## NiSi₃₁B₁₆P₁₆ in C2
DFT-HSE06 results
theoretical E_g: 0.6 eV

## CaY₃Ir₈ in R3m
DFT-r2SCAN results
ρ: 14.31 g/cc
energy above the convex hull of competing phases: -2 meV atom⁻¹
cohesive energy: 6.75 eV per atom
DOS(E_F): 0.74 per eV per atom

## antiperovskite Ni₃ZnN (100) surface
DFT-r2SCAN results
r2SCAN molecular adsorption energy of H₂: -0.78 eV

## BaPd₃Ag₂ (110) surface in Cmmm
DFT-r2SCAN results
electron work function: 2.7 eV

## copper magnesium tin selenide in I-4
DFT-r2SCAN results
electronic part of the relative permittivity at the r²SCAN level: 11.07

## TiSn₂O₆ in P-42₁m
DFT-r2SCAN results
theoretical lowest direct bandgap: 2.53 eV

## Cd₂OTe in I-42d, interstitial zinc (Znᵢ)
a hydrogen-like model (on r2SCAN's band mass) results
remark: a hydrogen-like estimate
donor level below the CBM: 0.01 eV
distance of the deepest charge transition level from the closer band edge: 0.02 eV

## rocksalt sodium chloride
r2SCAN+rVV10 results
cell volume per atom: 22 Å^3/atom
observed: volume = 22.43 Å³/atom (298 K, diffraction)

## Ca₁₆AlSn₁₄TaO₄₈ in P-1, ISPIN = 1
r2SCANh results
cell volume per atom: 12 Å^3/atom

## ScMo2O6 in P21/c
r2SCAN+rVV10 results
magnetization M: 0.0 μ_B/atom

## ZnTiNb2O8 in P2, (101) surface, against: Si
r2SCAN+rVV10 results
remark: a learned potential puts a cut that couldn't be used 0.22 J/m² lower
semi-local DFT ionization potential (IP): 7.92 eV
electron affinity (semilocal DFT): 4.96 eV
semilocal electron injection barrier Φ_e from Si: -0.38 eV
VBO relative to Si (non-hybrid DFT, positive for a VBM below that of Si): 2.62 eV
lower of the electron and hole barrier heights from Si in non-hybrid DFT: -0.38 eV

## PbBi₂Te₄ in R-3m
HSE06+D3 results
theoretical lowest direct bandgap: 0.77 eV
theoretical electronic band gap E_g with SOC included: 0.18 eV
ρ: 8.28 g/cc
energy above the convex hull of competing phases: 2 meV atom⁻¹
observed: band gap = 0.23 eV (an indirect gap, at 17 K, by angle-resolved photoemission, on a single crystal), density = 7.92 g/cm³ (trigonal)